First-principles data

C5H7N11O6 (#2), under 0.5 GPa by TM (remark: doubtful) → hole mass (harmonic mean over directions) 4.511 m_e
Fe2Pd5Ni2Si (P4/mmm) by LDA → density of states within about 0.2 eV of the Fermi level 1.109 states/eV per atom, spin polarisation near the Fermi level -61.79 %, largest spin moment on one atom 2.746 μB
barium dititanate (BaTi2O5) (#62) by r²SCAN → theoretical band gap 3.26 eV; vs lab value: BaTi2O5 (C2): band gap 3.4 eV (single crystal, optical absorption edge)
magnesium hafnium zirconium antimonide (Mg2HfZrSb4) (#10) by HSE → theoretical band gap 0.00 eV
CO2 (Cmce), at 0.5 GPa by optB86b-vdW → theoretical smallest direct gap 7.099 eV
Al2CoO8S (#65), (001) in-plane biaxial strain of +0.8% by r2SCAN-L → net moment 0.08 μB/atom
Mn-Ru-Pb compound MnRu4Pb3 (#139), (001) in-plane biaxial strain of +1.6% by GGA-PBEsol → volume 16.8 Å³/atom
ZnAl4As4Se (R3m) by vdW-DF → theoretical band gap 1.80 eV